DFT results

Formula, Space group, Case, lab value, Method, Result
cubic lead zirconate, -, 12 GPa, "PbZrO3 (Pbam) at ambient pressure: volume = 14.25 Å³/atom (300 K, diffraction)", DFT (PBEsol), cell volume per atom 13.3 Å^3/atom
InAl3PAs3, Pm, uniaxial strain ε = -0.8% along [001], -, DFT-LDA, hole eff. mass (directional harmonic avg.) 0.222 mₑ